Simulation summary

PBE run on rhombohedral ordered Ga0.5Al1.5O3 in R3, substitutional lead on the gallium site (PbGa), sublattice concentration 1/4 finished: calculated largest Eg near the Fermi energy = 1.959 eV, calculated highest occupied to lowest unoccupied eigenvalue gap = 0.047 eV; vs experiment: Ga0.5Al1.5O3 (alloy, R-3c): band gap 7.88 eV (film, XPS energy-loss onset)
PBE run on Rh2O3 in R-3c, neutral H interstitial, 40-atom cell (remark: doubtful: the moment doesn't fit the electron count, so bands are partly filled on this k-mesh) finished: calculated largest Eg near the Fermi energy = 0.343 eV, calculated highest occupied to lowest unoccupied eigenvalue gap = 0.000 eV; vs experiment: undoped Rh2O3 (I, R-3c): band gap 1.4 eV
r²SCAN run on InAl5N6 in P3m1 finished: calculated largest Eg near the Fermi energy = 1.860 eV, calculated highest occupied to lowest unoccupied eigenvalue gap = 1.860 eV
PBE run on rhombohedral ordered Ge0.5Si0.5C in R3m finished: calculated largest Eg near the Fermi energy = 1.448 eV, calculated highest occupied to lowest unoccupied eigenvalue gap = 1.448 eV
HSEsol run on monoclinic In3Al3As5Sb in Cm, neutral arsenic vacancy (VAs) (next to 2 Al and 2 In), 36-atom supercell (remark: doubtful: the step to a band edge, which was taken from another method's bands, may not hold here) finished: calculated largest Eg near the Fermi energy = 0.843 eV, calculated highest occupied to lowest unoccupied eigenvalue gap = 0.000 eV
LDA run on hexagonal Ga3Nb3N8 in P-6, substitutional indium on the gallium site (InGa), sublattice concentration 1/6 (remark: doubtful) finished: calculated largest Eg near the Fermi energy = 0.499 eV, calculated highest occupied to lowest unoccupied eigenvalue gap = 0.499 eV
HSE06@PBE run on trigonal Zn6S5Se in P3m1 finished: calculated largest Eg near the Fermi energy = 2.739 eV, calculated highest occupied to lowest unoccupied eigenvalue gap = 2.739 eV
PBE run on trigonal cesium antimony chloride in P321 finished: calculated largest Eg near the Fermi energy = 2.409 eV, calculated highest occupied to lowest unoccupied eigenvalue gap = 2.409 eV; vs experiment: optical gap 2.96 eV (powder, diffuse reflectance)
HSE06 run on tetragonal ordered AlAs0.5P0.5 in P-4m2, neutral arsenic vacancy (VAs), 32-atom supercell finished: calculated largest Eg near the Fermi energy = 0.442 eV, calculated highest occupied to lowest unoccupied eigenvalue gap = 0.315 eV, total spin magnetic moment of the cell = 0.999 μB, largest atomic spin magnetic moment = 0.042 μB
r²SCAN run on tetragonal ordered Na0.5K0.5Cl in P4/mmm, neutral sodium vacancy (VNa), 32-atom supercell finished: calculated largest Eg near the Fermi energy = 5.730 eV, calculated highest occupied to lowest unoccupied eigenvalue gap = 0.000 eV
r2SCAN0+D4 run on cubic calcium fluoride (CaF2) in Fm-3m, substitutional sulfur on the fluorine site (SF), sublattice concentration 1/32 finished: calculated largest Eg near the Fermi energy = 6.167 eV, calculated highest occupied to lowest unoccupied eigenvalue gap = 0.000 eV, total spin magnetic moment of the cell = 1 μB, largest atomic spin magnetic moment = 0.653 μB; vs experiment: undoped CaF2 (Fm-3m): band gap 12.2 eV
PBE run on phase III potassium nitrate, substitutional sodium on the potassium site (NaK), sublattice concentration 1/7 finished: calculated largest Eg near the Fermi energy = 2.967 eV, calculated highest occupied to lowest unoccupied eigenvalue gap = 2.967 eV
rSCAN run on rhombohedral ordered KCl0.5Br0.5 in R-3m finished: calculated largest Eg near the Fermi energy = 5.479 eV, calculated highest occupied to lowest unoccupied eigenvalue gap = 5.479 eV
PBEsol run on AlF3 in Pm-3m, Zn substituting for Al, 11.1% Zn finished: calculated largest Eg near the Fermi energy = 7.039 eV, calculated highest occupied to lowest unoccupied eigenvalue gap = 0.000 eV; vs experiment: undoped AlF3 (R-3c): band gap 11.0 eV (approximate value)
PBE run on rhombohedral ordered Sn0.2Si0.8C in R3m, substitutional nitrogen on the carbon site (NC) (site 4 of 5), sublattice concentration 1/15 finished: calculated largest Eg near the Fermi energy = 0.707 eV, calculated highest occupied to lowest unoccupied eigenvalue gap = 0.000 eV
RPBE run on wurtzite aluminum nitride, neutral interstitial hydrogen atom (H_i), 36-atom supercell finished: calculated largest Eg near the Fermi energy = 2.392 eV, calculated highest occupied to lowest unoccupied eigenvalue gap = 0.920 eV; vs experiment: undoped AlN (adamantine, P63mc): band gap 6.2 eV (300 K)
HSE06 run on α-boron suboxide, substitutional nitrogen on the oxygen site (NO), x_N = 25% finished: calculated largest Eg near the Fermi energy = 1.462 eV, calculated highest occupied to lowest unoccupied eigenvalue gap = 0.730 eV, total spin magnetic moment of the cell = 1 μB, largest atomic spin magnetic moment = 0.422 μB
HSE06@PBE run on monoclinic ordered Sn0.5Ge0.5Si2N4 in Pm, neutral tin-on-silicon antisite (SnSi) (site 3 of 4), 28-atom supercell finished: calculated largest Eg near the Fermi energy = 3.925 eV, calculated highest occupied to lowest unoccupied eigenvalue gap = 3.925 eV
HSE06@PBE run on monoclinic magnesium metagermanate (MgGeO3) in C2/m, neutral germanium-on-magnesium antisite (GeMg), 30-atom supercell finished: calculated largest Eg near the Fermi energy = 2.133 eV, calculated highest occupied to lowest unoccupied eigenvalue gap = 1.956 eV; vs experiment: undoped MgGeO3 (Pbca): optical gap 5.68 eV (polycrystal, 295 K, diffuse reflectance)
r²SCAN run on trigonal Ga6P5As in P3m1, neutral arsenic-on-gallium antisite (AsGa) (site 2 of 6), 36-atom supercell finished: calculated largest Eg near the Fermi energy = 0.574 eV, calculated highest occupied to lowest unoccupied eigenvalue gap = 0.574 eV
HSEsol run on mullite-type Bi2Al4O9, neutral bismuth vacancy (VBi), 30-atom supercell finished: calculated largest Eg near the Fermi energy = 3.560 eV, calculated highest occupied to lowest unoccupied eigenvalue gap = 0.275 eV, total spin magnetic moment of the cell = 1.005 μB, largest atomic spin magnetic moment = 0.577 μB
PBE0@PBE run on alpha-quartz SiO2 in P3121, H substituting for O, 1 in 18 finished: calculated largest Eg near the Fermi energy = 3.528 eV, calculated highest occupied to lowest unoccupied eigenvalue gap = 3.335 eV, total spin magnetic moment of the cell = 1 μB, largest atomic spin magnetic moment = 0.284 μB; vs experiment: undoped SiO2 (quartz, P3121): band gap 9.0 eV (approximate)
LAK run on In4GaP2As3 in R3m finished: calculated largest Eg near the Fermi energy = 0.487 eV, calculated highest occupied to lowest unoccupied eigenvalue gap = 0.487 eV
MS2 run on MgZn4Te5 in Cm, Br substituting for Te (site 5 of 5), 1 in 15 finished: calculated largest Eg near the Fermi energy = 1.383 eV, calculated highest occupied to lowest unoccupied eigenvalue gap = 0.000 eV